3R-NbS₂
functional: r²SCAN+rVV10
B/G ratio: 1.67
P-wave velocity VP: 4.57 km s⁻¹
vt: 2.64 km s⁻¹
mean sound speed: 2.93 km s⁻¹
Debye temperature (ΘD): 323 K
κL,min: 0.75 W/(m K)
experimental value: Debye temperature 361 K (3-layer polytype, powder, calorimetric, relaxation calorimetry)

farringtonite-type MgCo₂(PO₄)₂
functional: r²SCAN+U
B/G ratio: 2.22
P-wave velocity VP: 6.34 km s⁻¹
vt: 3.37 km s⁻¹
mean sound speed: 3.76 km s⁻¹
Debye temperature (ΘD): 485 K
κL,min: 1.4 W/(m K)